DFT results

orthorhombic Pb$_2$ZrTiO$_6$ (PZT 50/50) (Pmm2), +1% biaxial strain in the (010) plane
functional: DFT-PBEsol
volume: 14 Å³/atom

trigonal Zn$_2$MgO$_3$ (P3m1), at 16 GPa
functional: rigid-ion Morse (force field)
volume: 11 Å³/atom

B2 AlIr
functional: DFT-PBEsol
density: 13.57 g/cm³
mean distance to the nearest neighbour: 2.593 Å
lattice constant a: 2.994 Å
mean distance from the Ir site to its 8 nearest neighbours: 2.593 Å
expt.: density = 13.709 g/cm³ (X-ray), a = 2.988 Å (polycrystal, X-ray diffraction)

monoclinic WHfS$_4$ (Pc)
functional: DFT-PBEsol
density of states within about 0.4 eV of the Fermi level: 0.424 states/eV per atom

tetragonal TiZrCa$_2$O$_6$ (P4mm)
functional: DFT-PBE
mean electron mass: 0.78 m_e

tetragonal pentamolybdenum trisilicide (I4/mcm), +1% biaxial strain in the (001) plane, other dimensions held
functional: DFT-PBE
mean distance to the nearest neighbour: 2.537 Å
shortest distance from Mo to its first shell of neighbours: 2.457 Å
longest distance from Mo to its first shell of neighbours: 3.287 Å

monoclinic Zn$_3$Mg$_4$O$_7$ (Cm), +1.5% uniaxial strain along [001]
functional: rigid-ion Morse (force field)
volume: 9 Å³/atom

LiCl (F-43m)
functional: SevenNet-l3i5 (machine-learned potential)
energy relative to the rocksalt structure: -15.65 meV/atom

Sn6SbAs3 (R-3m)
functional: r²SCAN+D3(BJ)
remark: doubtful: the k-mesh, or the interpolation on it, may be too coarse
density of states within about 0.2 eV of the Fermi level: 0.261 states/eV per atom

WMoSTe3 (P-3m1)
functional: DFT-PBE
theoretical band gap: 0.0 eV

VNCl (Cmmm), at 6 GPa
functional: PET-OMat-S (machine-learned potential)
volume: 13 Å³/atom

orthorhombic Hf$_2$CaO$_5$ (Cmcm)
functional: SevenNet-l3i5 (machine-learned potential)
shear modulus (Hill average): 54.50 GPa
Young's modulus (Hill average): 145.4 GPa
Poisson's ratio (Hill average): 0.334
longitudinal speed of sound in a polycrystal: 5.695 km/s
transverse speed of sound in a polycrystal: 2.846 km/s
elastic Debye temperature: 387.9 K

InB5N5Sb (P3m1)
functional: r²SCAN+rVV10
remark: doubtful: it includes the strain energy of another functional's geometry
energy of formation: -0.2 eV/atom

orthorhombic HgYCsSe$_3$ (Cmcm), -1% biaxial strain in the (001) plane
functional: PET-OMat-S (machine-learned potential)
volume: 32 Å³/atom
expt.: unstrained HgYCsSe3 (Cmcm): volume = 30.65 Å³/atom (153 K, diffraction)

GeSi2N4 (Pm), -1% uniaxial strain along [001]
functional: SevenNet-0+D3(BJ) (machine-learned potential)
volume: 11 Å³/atom

hexagonal MoWNb$_2$S$_8$ (P$\bar{6}$m2), +1% uniaxial strain along [11-20], other dimensions held
functional: rev-vdW-DF2
energy relative to the unstrained cell: 0.927 meV/atom
uniaxial stress, positive in tension: 1.948 GPa

SrAgSBr (P4/nmm)
functional: DFT-r2SCAN
mean electron mass: 0.35 m_e

trigonal NiCoFe (P3m1)
functional: MEAM (force field)
elastic constant C44: 65.68 GPa

rhombohedral YCrO$_3$ (yttrium chromite) (R$\bar{3}$c), -1.5% biaxial strain in the (0001) plane, other dimensions held
functional: DFT-PBE
theoretical smallest direct gap: 1.627 eV

WSe$_2$ (tungsten diselenide), ultrathin sheet
functional: DFT-r2SCAN
theoretical band gap: 1.6 eV

zinc-blende SiGe (F-43m), +2.4% biaxial strain in the (110) plane
functional: Tersoff (force field)
remark: without LO-TO splitting
top optical phonon: 437 cm-1
expt.: Si0.5Ge0.5 (diamond-type random alloy, Fd-3m): highest zone-centre phonon = 490 cm⁻¹ (film, 300 K, Raman scattering)

trigonal Sr$_3$SiSe (P3m1), at 1 GPa
functional: PET-OMat-S (machine-learned potential)
lowest optical phonon at the zone centre (negative if imaginary): 48.71 cm⁻¹

hcp iridium (P6$_3$/mmc), -2% biaxial strain in the (0001) plane
functional: DFT-PBE
remark: doubtful
energy relative to the unstrained cell: 22.29 meV/atom

ScP (P63mc), on the lattice of InP
functional: DFT (LDA)
elastic constant C11: 82.45 GPa
elastic constant C12: 62.10 GPa
elastic constant C13: 64.24 GPa
elastic constant C33: 54.17 GPa
elastic constant C44: 11.55 GPa

trigonal ordered Na$_{0.5}$Li$_{0.5}$S (P3m1), +1.5% biaxial strain in the (0001) plane
functional: WC
hole mass (harmonic mean over directions): 1.246 m_e

orthorhombic AlGa$_2$In$_2$Sb$_5$ (Imm2)
functional: PBE+D3(BJ)
elastic Debye temperature: 228.4 K

orthorhombic MoSeO$_6$ (Pmn2$_1$)
functional: r²SCAN+rVV10
remark: doubtful: it includes the strain energy of another functional's geometry
energy of formation: -1.1 eV/atom

orthorhombic Sn$_2$YKO$_6$ (Amm2), started as Cm
functional: DFT-r2SCAN
energy of formation: -2.3 eV/atom

monoclinic ZnMgPb$_6$Se$_8$ (P2/m)
functional: MACE-MPA-0 (machine-learned potential)
energy of formation: -0.6 eV/atom

orthorhombic Pt$_3$Cs$_2$S$_2$Se$_2$ (Fmm2), -1% biaxial strain in the (001) plane
functional: DFT-PBE
remark: doubtful
hole mass (harmonic mean over directions): 1.536 m_e

antifluorite Li2Te (Fm-3m)
functional: DFT-PBEsol
static permittivity: 8

monoclinic Mo$_3$Ta$_2$ZrC$_6$ (P2/m), +0.8% biaxial strain in the (001) plane
functional: DFT-PBEsol
theoretical band gap: 0.0 eV